DFT results

1. Sc3SiC (Pm-3m): r²SCAN ΔH_f -0.83 eV/atom
2. Mg2Pd (P-3m1): PET-OMat-S (machine-learned potential) ΔH_f -0.50 eV/atom
3. TiTa2Nb2 (C2/m): r²SCAN ΔH_f 0.02 eV/atom
4. Ge3C (R3m): optB88-vdW (remark: doubtful: it includes the strain energy of another functional's geometry) ΔH_f 0.55 eV/atom
5. BaMgAu2 (R-3m): GGA-PBEsol ΔH_f -0.64 eV/atom
6. WMoC2 (Amm2): SCAN (remark: doubtful: it includes the strain energy of another functional's geometry) ΔH_f -0.14 eV/atom
7. Ca2AuSn (P4/mmm): PET-OMAD-S (machine-learned potential) ΔH_f -0.72 eV/atom
8. Rb4H2O2BrCl (Pm): SevenNet-l3i5 (machine-learned potential) ΔH_f -1.54 eV/atom
9. TaNb2VC4 (P3m1): RPA@r2SCAN ΔH_f -0.13 eV/atom
10. Li2CdSiSe2Te2 (C2): GGA-PBEsol ΔH_f -0.64 eV/atom
11. Sc4Se3O4 (Amm2): OFR2 ΔH_f -2.77 eV/atom
12. CaAu2Al (P63/mmc): SOGGA ΔH_f -0.62 eV/atom
13. Al6P5As (P-4m2): rSCAN (remark: doubtful: it includes the strain energy of another functional's geometry) ΔH_f -0.74 eV/atom
14. BaPb3-type yttrium trialuminide: rSCAN (remark: doubtful: it includes the strain energy of another functional's geometry) ΔH_f -0.49 eV/atom; vs observed: YAl3 (P63/mmc): formation enthalpy = -186 kJ/mol, or -0.481 eV per atom (give or take 0.019, at 298 K, by high-temperature Calvet calorimetry)
15. MgLa (P4/nmm): mBEEF ΔH_f -0.03 eV/atom; vs observed: MgLa (ζ): formation enthalpy = -18 kJ/mol
16. Fe5NiGa2 (I4/mmm): GGA-PBEsol ΔH_f -0.15 eV/atom
17. HfTi2N2 (Immm): vdW-DF3-opt2 ΔH_f -1.72 eV/atom
18. HfZrPtTe6 (Cm): HSE (remark: doubtful: it includes the strain energy of another functional's geometry) ΔH_f -0.81 eV/atom
19. SrCu2Sn2 (C2/m): r2SCAN+SOC ΔH_f -0.38 eV/atom
20. AgInSnTe3Se (P1): r²SCAN ΔH_f -0.34 eV/atom
21. HgZn3Se2Te2 (Cm): PET-OMAD-S (machine-learned potential) ΔH_f -0.42 eV/atom
22. Mg5Y3 (I4/mmm): r²SCAN ΔH_f -0.11 eV/atom
23. NbVNi2 (Imma): GGA-PBEsol ΔH_f -0.13 eV/atom
24. Pb6Se5 (C2/m): PET-OMat-S (machine-learned potential) ΔH_f -0.42 eV/atom